Computed values

At the PET-OMat-S (machine-learned potential) level, the (010) facet of GeNiPdSi [Pmc21] (18.2 Å slab) shows a surface energy of 1.28 J/m2.

According to PBEsol, the (100) facet of Al3As2Bi [I-4m2] (4.2 Å slab) has a calculated smallest direct gap of 1.078 eV.

At the PBE level, Ga2N12Sc9Y [C2/m] shows a density of 4.784 g/cm³, a mean distance to the nearest neighbour of 2.210 Å, a lattice constant a of 9.039 Å, a lattice constant b of 9.091 Å, a lattice constant c of 7.134 Å and a β of the conventional cell of 108.5 °.

According to r2SCAN, a neutral vacant H site (Va_{H}) in HNa2 [P-3m1] (27 atoms per supercell) has a density of states within about 0.4 eV of the Fermi level of 0.186 states/eV per atom.

At the PBE level, a neutral vacant B site (Va_{B}) (site 2 of 2) in AlBN2 [P3m1] (biaxially strained by -2% in the (0001) plane (ordered-cell indices), supercell of 32 atoms) shows a calculated widest gap near the Fermi level of 2.550 eV and a calculated gap between filled and empty levels of 0.000 eV.

According to LDA, the (11-20) facet of L11 CuNi (6.2 Å slab) has a density of states within about 0.2 eV of the Fermi level of 1.225 states/eV per atom.

According to r²SCAN+SOC, Se substituting for S (next to 2 Mo and 1 Ti) in TiMo2ReS8 [Pmm2] (1 in 16) has a density of states within about 0.4 eV of the Fermi level of 0.394 states/eV per atom.

At the PBEsol level, a neutral Sn vacancy (next to 4 Ge) in Sn2SiGe7 [Cm] (30-atom cell) shows a density of states within about 0.4 eV of the Fermi level of 0.244 states/eV per atom.

According to r2SCAN, Al5BN6 [R3] has a calculated widest gap near the Fermi level of 4.903 eV and a calculated gap between filled and empty levels of 4.903 eV.

According to SevenNet-0 (machine-learned potential), PtSn4 [Ccce] has a volume of 24.8 Å³/atom. Experiment gives it a volume of 23.39 Å³/atom (diffraction).

At the PBE level, the (101) surface of C16 Zr2Ni [I4/mcm] (4.1 Å film) shows a work function of 3.55 eV.

At the MACE-MPA-0 (machine-learned potential) level, La3Nb2O14Y3 [C2] (remark: doubtful: the cell and its end members may not have kept one structure) shows an energy of mixing from La3NbO7 and Y3NbO7 in the Cmcm structure of 4.875 meV/atom.

According to PBEsol, a neutral vacant O site (Va_{O}) (next to 2 Sc) in La2O6ScY [Amm2] (30 atoms per supercell) has a calculated widest gap near the Fermi level of 2.215 eV and a calculated gap between filled and empty levels of 0.863 eV.

At the r2SCAN level, Co-site Mn (Mn_{Co}) (6-fold site) in spinel Co3S4 (16.7% Mn-doped) shows a spin polarisation near the Fermi level of -28.41 % and a largest spin moment on one atom of 3.327 μB.

At the PBEsol level, the (11-20) facet of BrKO3 [R3m] (14.8 Å slab) shows a mean distance to the nearest neighbour of 1.893 Å, a distance between the film's outermost nuclei of 13.78 Å and a shortest distance between two atoms of 1.666 Å.

According to r2SCAN, a film with its surfaces parallel to the (100) planes of HfO2 (film thickness ~8 Å) has an electron affinity of 2.94 eV.

At the PBEsol level, Ge2NiTi [Pmn21] shows a lattice constant a of 3.868 Å, a lattice constant b of 5.770 Å, a lattice constant c of 5.130 Å, a density of 7.306 g/cm³, a mean distance to the nearest neighbour of 2.440 Å and a shortest distance between two atoms of 2.401 Å.

At the HSE06 level, Sb-site Sn (Sn_{Sb}) (site 1 of 2) in a sheet of Bi2Sb4Se3Te6 (12.5% Sn-doped) (remark: doubtful: the k-mesh, or the interpolation on it, may be too coarse) shows a work function of 5.15 eV.

At the r2SCAN level, the (111) facet of AgTi3 [Pm-3m] (7.0 Å slab) (remark: doubtful) shows a density of states at the Fermi level of 1.423 states/eV per atom.

According to PBE, a neutral vacant O site (Va_{O}) in wurtzite OZn [P63mc] (36 atoms per supercell) has a mean outward shift of the defect site's first shell of neighbours of -0.185 Å and a largest shift of a host atom of 0.221 Å.

According to PBE, the (110) facet of BrCs2I [P4/mmm] (15.5 Å slab) has a calculated band gap of 3.64 eV.

At the PBEsol level, the (11-20) facet of Cd2HgO4Zn [P3m1] (3.5 Å slab) shows a calculated smallest direct gap of 1.476 eV.

At the HSE03 level, In2ScAlO6 [P-6m2] shows a calculated widest gap near the Fermi level of 3.632 eV and a calculated gap between filled and empty levels of 3.632 eV.

At the r2SCAN level, SSeSn [C2/m] (remark: doubtful: it includes the strain energy of another functional's geometry) shows a formation energy of -0.46 eV/atom.

According to PBE, a neutral F interstitial in wurtzite GaN [P63mc] (36-atom cell) has a largest shift of a host atom of 0.119 Å.

At the HSE06@PBE level, a neutral vacant Se site (Va_{Se}) (site 1 of 3) in S2Se3TeZn6 [P3m1] (36 atoms per supercell) shows a calculated widest gap near the Fermi level of 1.149 eV and a calculated gap between filled and empty levels of 1.149 eV.

According to PBE+D2, the (110) surface of B2 CoAl [Pm-3m] (18.1 Å film) (remark: doubtful: it includes the strain energy of another functional's geometry) has a surface energy of 2.76 J/m2.

At the PBEsol level, HfN2TiZr2 [Amm2] shows a density of states within about 0.2 eV of the Fermi level of 0.503 states/eV per atom.

At the PBEsol level, a sheet of Li4OI2 shows a lattice constant a of 4.014 Å and a height between the outermost atoms of 4.737 Å.

At the SCAN level, Cd2HgSTe2 [Imm2] (remark: doubtful: it includes the strain energy of another functional's geometry) shows a formation energy of -0.39 eV/atom.

At the PBEsol level, Al-site Pb (Pb_{Al}) in AlN3Sc2 [Cmc21] (site fraction 1/6) shows a calculated widest gap near the Fermi level of 0.782 eV and a calculated gap between filled and empty levels of 0.000 eV.

According to PBE+D3(BJ), Te-site Br (Br_{Te}) in Ga4SSe2Te [P3m1] (site fraction 1/4) (remark: doubtful: the k-mesh, or the interpolation on it, may be too coarse) has a mean distance from the doped site to its 3 nearest neighbours of 2.636 Å.